C5H10N2O6 in P21 by rVV10 => volume 9 Å³/atom [observed: volume 9.01 Å³/atom (80 K, diffraction)]
Ti2AlRuN4 in P-6m2, No. 187 by HSE03 => volume 9 Å³/atom
Pb2SeTe in P4/nmm by rev-vdW-DF2 => volume 32 Å³/atom
K2TiBr6 in I4/m, No. 87 by PET-OMat-S+D3(BJ) (machine-learned potential) => volume 30 Å³/atom
Ca2Au2GaSn3 in Cm, No. 8, at p = 0.5 GPa by HSE06 => volume 23 Å³/atom
CsBiCl6 in R-3m, No. 166 by HSE06 => volume 37 Å³/atom
AgCuAlInSe4 in I-4, No. 82 by PBEsol+U => volume 24 Å³/atom
open-framework Si (Si24), uniaxial strain ∥ [001]: +0.8% by PBEsol => volume 22 Å³/atom [observed: unstrained Si (Fd-3m): volume 20.02 Å³/atom (298 K, diffraction)]
MgHfNi4 in F-43m, No. 216, -3.6% isotropic strain within the (001) plane by PET-MAD-S 1.6 (machine-learned potential) => volume 12 Å³/atom
BaCaAl4Se4Te4 in C222, No. 21, uniaxial strain ∥ [010]: +1.5% by PET-OMAD-S (machine-learned potential) => volume 30 Å³/atom
MgSiO3 post-perovskite, at p = 1.5 GPa by r2SCAN => volume 8 Å³/atom [observed: MgSiO3 (Pbca) at ambient pressure: volume 10.42 Å³/atom (diffraction)]
Ti2WMoSe8 in Cm, No. 8 by r²SCAN+rVV10 => volume 21 Å³/atom
Nb6AlGa in Pm-3 by PBEsol => volume 17 Å³/atom
YPt2Pb in P63/mmc by PET-OMat-S (machine-learned potential) => volume 22 Å³/atom
MnS2 in P63mc, No. 186 by optPBE-vdW => volume 19 Å³/atom [observed: MnS2 (Pa-3): volume 18.76 Å³/atom (diffraction)]
TiFeCoAl in F-43m, No. 216 by MACE-MPA-0 (machine-learned potential) => volume 12 Å³/atom
VFeCoGa in F-43m, No. 216, uniaxial strain ∥ [001]: +1.6% by PBEsol => volume 11 Å³/atom
InPd4NiSn2 in Amm2, No. 38 by MACE-MPA-0 (machine-learned potential) => volume 17 Å³/atom
CsRb4CuSb2 in R-3m, No. 166 by vdW-DF-cx => volume 39 Å³/atom
HfPt2S2Se4 in P3m1, No. 156, -2.4% isotropic strain within the (0001) plane by rev-vdW-DF2 => volume 21 Å³/atom
ZrCr4Co in P4/mmm, No. 123 by r²SCAN+rVV10 (remark: doubtful: the run may have ended in a false, metastable or unconverged electronic or spin state) => volume 14 Å³/atom
Ru4CuAl5 in P4/mmm, No. 123 by r2SCAN => volume 13 Å³/atom
Y2NiPdAs2 in Pmc21, No. 26, uniaxial strain ∥ [010]: +0.8% by PET-OMAD-S (machine-learned potential) => volume 19 Å³/atom
K2NaHfOF5 in I4mm, No. 107 by PBEsol => volume 16 Å³/atom
TaV2Si6 in C222, No. 21 by SG4 => volume 13 Å³/atom
ordered SnSe0.8Te0.2 in I4/mmm, No. 139 by PBEsol => volume 27 Å³/atom
In3Te4 in R-3m, No. 166 by rVV10 => volume 32 Å³/atom
ordered In0.5Ga0.5B2 in Immm, No. 71 by PBEsol => volume 10 Å³/atom
Fe5BGe2 in I4/mcm by PBEsol => volume 11 Å³/atom
Ba2MnZnO2SeS in P3m1, No. 156 by PBEsol => volume 22 Å³/atom
SrCu2SiTe4 in I222 by r2SCAN => volume 30 Å³/atom
Heusler MnCo2Si in Fm-3m, +1.2% biaxial strain in the (001) plane by r2SCAN => volume 11 Å³/atom [observed: unstrained MnCo2Si (Fm-3m): volume 11.09 Å³/atom (diffraction)]